## Sc5AgS8 [F-43m]
PET-MAD-S 1.6 (machine-learned potential) results
VRH shear modulus G: 22.01 GPa
modulus of elasticity (Hill average): 59.96 GPa
elastic modulus C11: 91.30 GPa
elastic modulus C12: 62.93 GPa
elastic modulus C44: 29.56 GPa
Poisson's ratio (Hill): 0.362

## TiSi4C5 [I-4], under biaxial strain of +1.2% in the (001) plane
GGA-PBEsol results
volume: 11.0 A^3/atom

## TiCo2Sn [I4/mmm]
PET-OMat-S (machine-learned potential) results
maximum zone-centre vibrational frequency of the computational cell: 252.2 cm^-1

## HfTaW2Si2 [Fmm2]
revTPSS results
density of states within about 0.2 eV of the Fermi energy: 0.723 states/eV per atom

## BaSr2CaS4 [Cmmm]
r2SCAN meta-GGA results
harmonic mean of the directional hole effective masses: 0.572 m₀
maximum zone-centre vibrational frequency of the computational cell: 250.3 cm^-1
E_mix (ref. BaSr3S4 and BaCa3S4, both Cmmm): -5.245 meV per atom

## Sc2SbS [R3m]
GGA-PBEsol results
bulk resistivity at room temperature: 78.6 μΩ-cm

## MgZr3N [Pmmm]
r2SCAN+rVV10 results
density of states within about 0.2 eV of the Fermi energy: 0.503 states/eV per atom

## SrCO3 [Ama2]
r2SCAN meta-GGA results
remark: doubtful
harmonic mean of the directional hole effective masses: 3.908 m₀

## NiTaF6 [Fm-3m]
r2SCAN+rVV10 results
density of states within about 0.2 eV of the Fermi energy: 1.459 states/eV per atom
spin polarisation near the Fermi level: -100 %
largest local magnetic moment (spin contribution): 1.471 μB

## BaZnO2 [P3_121], -3.6% strain along [0001], no Poisson relaxation
GGA-PBEsol results
calculated Eg (direct): 2.643 eV

## ZnIn2Se4 [P-42m], under biaxial strain of -2% in the (001) plane
HISS results
remark: without LO-TO splitting
top zone-centre optical mode: 231 cm^-1

## Lu2NbVO8 [I-4]
BEEF-vdW results
remark: doubtful: the cell and its end members may not have kept one structure
E_mix (ref. LuVO4 and LuNbO4, both I41/a): 3.590 meV per atom

## SrAgSn [Imm2]
PET-OMAD-S (machine-learned potential) results
ΔEf: -0.56 eV per atom

## Ga2BNSb2 [Imm2]
HSE06 hybrid DFT results
wavenumber of the lowest-lying optical phonon at the Brillouin zone centre (negative if imaginary): 43.43 cm^-1

## MnNi3S4 [P-43m], -2.25% biaxial strain in the (110) plane, other dimensions held
DFT-LDA results
calculated band gap: 0.00 eV

## W2Sn2Te5Se3 [Pm]
rVV10 results
volume: 29.2 A^3/atom

## ScVO4 [Cmcm]
GGA-PBEsol results
volume: 12.9 A^3/atom
experimental value: ScVO4 (I41/amd): volume 11.72 Å³/atom (diffraction)

## MgCdZn2O4 [P3m1]
PET-OMat-S+D3(BJ) (machine-learned potential) results
wavenumber of the lowest-lying optical phonon at the Brillouin zone centre (negative if imaginary): 49.67 cm^-1
average lattice thermal conductivity at 300 K: 13.54 W/m-K
phonon thermal conductivity κph in the plane normal to c at 300 K: 17.10 W/m-K
c-axis κ_lat at 300 K: 6.406 W/m-K
isotopically pure lattice thermal conductivity κ_pure at 300 K, averaged over x, y and z: 14.40 W/m-K

## Cs4BeAs2 [R-3m]
r2SCAN meta-GGA results
ΔEf: -0.57 eV per atom

## NiGaO3 [P6_3/mmc]
CHGNet 0.3.0 (machine-learned potential) results
wavenumber of the lowest-lying optical phonon at the Brillouin zone centre (negative if imaginary): -72.05 cm^-1

## InGa2AlP4 [P3m1]
GGA-PBEsol results
remark: doubtful
c-axis κ_lat at 300 K: 23.08 W/m-K

## Al5BN6 [P31m], +3% strain along [0001], no Poisson relaxation
r2SCAN meta-GGA results
nearest-neighbor distance averaged over all atoms: 1.781 Å
shortest B–X distance (X in the first shell): 1.651 Å
longest center-to-vertex distance in the B coordination polyhedron: 1.653 Å

## MgCdSi2P4 [I-4], +1.2% biaxial strain in the (001) plane
PET-MAD-S 1.6 (machine-learned potential) results
volume: 21.3 A^3/atom

## Li2TlBiI4Br2 [P1]
r2SCAN meta-GGA results
remark: doubtful
conduction-band effective mass: 0.62 m₀